Simulation summary

When AgCuHgSnS4 (I-4) is calculated with r²SCAN, the enthalpy of formation is -0.35 eV atom⁻¹.
When holes in Ba3Sr4O7 (Immm) is calculated with HSE06 + SOC, the thermopower S with 1e+18 carriers/cm³ at 600 K is 750 μV K⁻¹, the thermopower S with 1e+19 carriers/cm³ at 600 K is 552 μV K⁻¹, the thermopower S with 1e+20 carriers/cm³ at 600 K is 359 μV K⁻¹ and the thermopower S with 1e+21 carriers/cm³ at 600 K is 191 μV K⁻¹.
We ran r²SCAN on Mg7Al22O40 (Cm) and found that its elastic tensor component C44 is 99.9 GPa, its elastic tensor component C55 is 94.0 GPa, its elastic tensor component C66 is 127 GPa, its elastic tensor component C15 is 36.0 GPa, its elastic tensor component C25 is -38.4 GPa and its elastic tensor component C35 is -6.6 GPa.
When Na3Co2SbO6 (C2/m) is calculated with r2SCAN+U, the max. phonon frequency is 621 cm-1, the highest Γ-point LO phonon wavenumber is 621 cm-1, the phonon band centre is 322 cm-1, the Debye temp. (from avg. phonon frequency) is 618 K, the widest gap in the phonon density of states is 0 cm-1 and the ZPVE is 59.9 meV per atom.
As measured, Co2SiO4 (Pnma) has a Debye temperature of 551 K (300 K, from elastic constants). When Co2SiO4 (Fd-3m) is calculated with r2SCAN+U, the max. phonon frequency is 949 cm-1, the highest Γ-point LO phonon wavenumber is 933 cm-1, the phonon band centre is 423 cm-1, the Debye temp. (from avg. phonon frequency) is 812 K, the widest gap in the phonon density of states is 200 cm-1 and the ZPVE is 78.7 meV per atom.
When AgP15 (P-1) is calculated with r2SCAN+rVV10 (remark: without LO-TO splitting), the highest optical phonon frequency at Γ is 475 cm-1.
We ran r2SCAN + SOC on electrons in karrooite (MgTi2O5) (Cmcm) and found that its thermopower S with 1e+18 carriers/cm³ at room temperature is -667 μV K⁻¹, its thermopower S with 1e+19 carriers/cm³ at room temperature is -469 μV K⁻¹, its thermopower S with 1e+20 carriers/cm³ at room temperature is -274 μV K⁻¹ and its thermopower S with 1e+21 carriers/cm³ at room temperature is -93 μV K⁻¹.
We ran r2SCAN+U on MnF3 (C2/c) (at 600 K) and found that its κ_lat is 2.4 W m-1 K-1, its isotopically pure κph is 2.4 W m-1 K-1, its lattice thermal conductivity at a crystallite size of 100 nm is 2.2 W m-1 K-1, its phonon thermal diffusivity is 0.77 mm²/s, its isochoric volumetric heat capacity is 3.11 MJ/(m³ K) and its heat-capacity-weighted mean anharmonic linewidth relative to frequency (%) is 7.2.
We ran r2SCAN+U on NiGaAlO4 (Imma) and found that its mass-specific isochoric heat capacity at 298 K is 0.563 J/(g K).
When NiRhF6 (R-3) (at 600 K) is calculated with r2SCAN+U, the κ_lat is 4.9 W m-1 K-1, the isotopically pure κph is 4.9 W m-1 K-1, the lattice thermal conductivity at a crystallite size of 100 nm is 4.1 W m-1 K-1, the phonon thermal diffusivity is 1.5 mm²/s, the isochoric volumetric heat capacity is 3.30 MJ/(m³ K) and the heat-capacity-weighted mean anharmonic linewidth relative to frequency (%) is 5.2.
We ran r²SCAN on SbB2O4F (P3_2) and found that its 298 K rms displacement ⟨u_c²⟩^(1/2) of antimony atoms is 0.071 Å, its r.m.s. amplitude of thermal vibration of Sb transverse to the c-axis at T = 298 K is 0.077 Å, its 298 K rms displacement ⟨u_c²⟩^(1/2) of boron atoms is 0.070 Å, its r.m.s. amplitude of thermal vibration of B transverse to the c-axis at T = 298 K is 0.075 Å, its 298 K rms displacement ⟨u_c²⟩^(1/2) of oxygen atoms is 0.077 Å and its r.m.s. amplitude of thermal vibration of O transverse to the c-axis at T = 298 K is 0.088 Å.
When Chevrel phase CeMo6S8 (at 300 K) is calculated with r²SCAN (remark: metallic, and in good metals electrons carry most of the heat; the lattice part leaves out scattering by electrons, so may be too high), the κph ∥ a is 3.2 W m-1 K-1, the lattice thermal conductivity along the b axis is 3.2 W m-1 K-1 and the lattice part of the thermal conductivity along c is 4.4 W m-1 K-1.
We ran r²SCAN on Ca3UO6 (R-3) (at 600 K) and found that its κL along a in a single 100 nm grain is 2.6 W m-1 K-1, its grain-interior phonon thermal conductivity parallel to b at 100 nm grain size is 2.6 W m-1 K-1 and its κL along c in a single 100 nm grain is 2.4 W m-1 K-1.
When delta′-NbN (P6_3/mmc) is calculated with r²SCAN, the wavenumber of the most intense Raman band is 173 cm-1.
When electron transport in β-cryolite (Na3AlF6) (Immm) is calculated with r2SCAN + SOC, the maximum power factor per unit relaxation time (PF/τ) at room temperature is 3.2 ×10¹⁰ W/(m K² s), the maximum power factor per unit relaxation time (PF/τ) at 600 K is 9.0 ×10¹⁰ W/(m K² s) and the maximum power factor per unit relaxation time (PF/τ) at 900 K is 16 ×10¹⁰ W/(m K² s).
When ordered RhIn0.2Al0.8 (P4/mmm) is calculated with r²SCAN, the intrinsic resistivity at 300 K is 6.5 uOhm cm.
When MgGaAlSe4 (I-4) is calculated with r2SCAN+rVV10, the 298 K rms displacement ⟨u_c²⟩^(1/2) of selenium atoms is 0.107 Å and the r.m.s. amplitude of thermal vibration of Se transverse to the c-axis at T = 298 K is 0.106 Å.
When holes in Ca6HfS8 (Fm-3m) is calculated with r2SCAN + SOC, the maximum power factor per unit relaxation time (PF/τ) at room temperature is 9.2 ×10¹⁰ W/(m K² s), the maximum power factor per unit relaxation time (PF/τ) at 600 K is 26 ×10¹⁰ W/(m K² s) and the maximum power factor per unit relaxation time (PF/τ) at 900 K is 36 ×10¹⁰ W/(m K² s).
When holes in BiTeO4 (Cc) is calculated with HSE06 + SOC, the thermopower S with 1e+18 carriers/cm³ at 900 K is 774 μV K⁻¹, the thermopower S with 1e+19 carriers/cm³ at 900 K is 576 μV K⁻¹, the thermopower S with 1e+20 carriers/cm³ at 900 K is 378 μV K⁻¹ and the thermopower S with 1e+21 carriers/cm³ at 900 K is 183 μV K⁻¹.
When LaIn3 (Pm-3m) is calculated with r²SCAN, the phonon energy at which the cumulative resistivity at 77 K reaches 50% of its total is 8.8 meV.
When A15 Mo3Os (Pm-3n) is calculated with PBEsol + SOC, the ΔSC is 2.8 meV, the relative spread of the superconducting gap is 26 %, the London penetration depth λL is 65 nm, the coherence length in the superconducting state is 11 nm, the electronic specific heat coefficient γ including electron-phonon enhancement is 22 mJ/(K² mol of formula units) and the N_↑(EF) + N_↓(EF) is 0.98 per eV per atom.
We ran r²SCAN on CaLa2Se4 (I-42d) (remark: signs depend on the cell's orientation) and found that its second-order non-linear optical coefficient d14 is 7.38 pm/V.
When CaVF6 (P-1) is calculated with r2SCAN+U and HSE06, the wavenumber ν̃ of the most intense IR line is 577 cm-1, the highest infrared intensity among the vibrational modes is 847 km/mol, the infrared intensity sum is 3415 km/mol and the wavenumber of the highest-lying longitudinal polar phonon is 723 cm-1.
When electron transport in AlGeP (P3m1) is calculated with HSE06 + SOC, the maximum power factor per unit relaxation time (PF/τ) at room temperature is 14 ×10¹⁰ W/(m K² s), the maximum power factor per unit relaxation time (PF/τ) at 600 K is 40 ×10¹⁰ W/(m K² s) and the maximum power factor per unit relaxation time (PF/τ) at 900 K is 80 ×10¹⁰ W/(m K² s).
Experimentally, NiBr2 (R-3m) has a volume of 24.21 Å³/atom (diffraction). We ran r2SCAN+U+rVV10 on NiBr2 (R-3m) and found that its cell volume per atom is 23.7 A^3/atom.
When ZnGaAlTe4 (I-4) (at 600 K) is calculated with r2SCAN+rVV10, the wavenumber below which vibrational modes carry 50% of the heat current is 34 cm-1 and the wavenumber below which vibrational modes carry 90% of the heat current is 72 cm-1.
When electron transport in In4Sn3O12 (P1) is calculated with r2SCAN + SOC, the maximum power factor per unit relaxation time (PF/τ) at room temperature is 1.8 ×10¹⁰ W/(m K² s), the maximum power factor per unit relaxation time (PF/τ) at 600 K is 5.0 ×10¹⁰ W/(m K² s) and the maximum power factor per unit relaxation time (PF/τ) at 900 K is 9.0 ×10¹⁰ W/(m K² s).
We ran r²SCAN on Na2S5 (Pnma) and found that its wavenumber of the highest-lying longitudinal polar phonon is 497 cm-1.
When V3B2 (P4/mbm) is calculated with r²SCAN, the mean on-site force constant Φii of V is 298 N/m and the mean on-site force constant Φii of B is 230 N/m.
We ran r²SCAN on Ba3Cu3Sc4O12 (I4/mcm) and found that its 298 K rms displacement ⟨u_c²⟩^(1/2) of barium atoms is 0.096 Å, its r.m.s. amplitude of thermal vibration of Ba transverse to the c-axis at T = 298 K is 0.093 Å, its 298 K rms displacement ⟨u_c²⟩^(1/2) of copper atoms is 0.072 Å, its r.m.s. amplitude of thermal vibration of Cu transverse to the c-axis at T = 298 K is 0.074 Å, its 298 K rms displacement ⟨u_c²⟩^(1/2) of scandium atoms is 0.065 Å and its r.m.s. amplitude of thermal vibration of Sc transverse to the c-axis at T = 298 K is 0.064 Å.
When Ca2AlCrO5 (Ima2) is calculated with r2SCAN+U, the cell volume per atom is 11.8 A^3/atom.
We ran r2SCAN and HSE06 on MnInAlS4 (I-4) and found that its elastic tensor component C11 is 54.3 GPa, its elastic tensor component C12 is 32.6 GPa, its elastic tensor component C13 is 30.2 GPa, its elastic tensor component C33 is 58.2 GPa, its elastic tensor component C44 is 28.4 GPa and its elastic tensor component C66 is 31.2 GPa.